Calculated properties

| formula | symmetry | expt. | functional | result |
|---|---|---|---|---|
| pyrochlore Y2Ti2O7 | - | C44 = 97.2 GPa (at room temperature, by resonant ultrasound spectroscopy, on a single crystal) | r2SCAN+rVV10 | elastic constant C33 367 GPa; elastic constant C44 108 GPa; elastic constant C66 108 GPa |
| Heusler Rh2CuSn | Fm-3m | volume = 14.51 Å³/atom (diffraction) | OFR2 | volume 14.4 Å³/atom |